At the r2SCAN+U+rVV10 level, CeMnBr6 (P-31m) shows a V/N of 33 Å³ per atom.

At the r2SCAN+rVV10 level, Cd$_{3}$Cs$_{2}$I$_{8}$ (Cm, no. 8) shows a V/N of 45 Å³ per atom.

According to r2SCAN+U+rVV10, CoTl$_{2}$Cl$_{4}$ (P2$_{1}$/m, no. 11) has a V/N of 28 Å³ per atom.

According to DFT (r2SCAN), Rh$_{6}$WTi (P4/mmm, no. 123) has a V/N of 14 Å³ per atom.

At the r2SCAN+U level, IrFeNa$_{2}$O$_{6}$ (Cm, no. 8) shows a V/N of 11 Å³ per atom.

At the DFT (r2SCAN) level, LiAtO$_{3}$ (P6$_{3}$, no. 173) shows a V/N of 13 Å³ per atom.

According to r2SCAN+rVV10, CsEuS2 (P63/mmc) has a V/N of 30 Å³ per atom.

At the DFT (r2SCAN) level, Rb2Sn2Ge2O7 (P-3m1) shows a V/N of 18 Å³ per atom.

At the r2SCAN+rVV10 level, Tl4IBr3 (Cmmm) shows a V/N of 37 Å³ per atom.

According to DFT (r2SCAN), Ti5Rh4In (P4/mmm) has a V/N of 16 Å³ per atom.

At the DFT (r2SCAN) level, V$_{2}$LuCs$_{3}$O$_{8}$ (P2$_{1}$/m, no. 11) shows a V/N of 19 Å³ per atom.

At the DFT (r2SCAN) level, SmAu2In (Fm-3m) shows a V/N of 22 Å³ per atom. In the lab, it shows a volume of 21.19 Å³/atom (diffraction).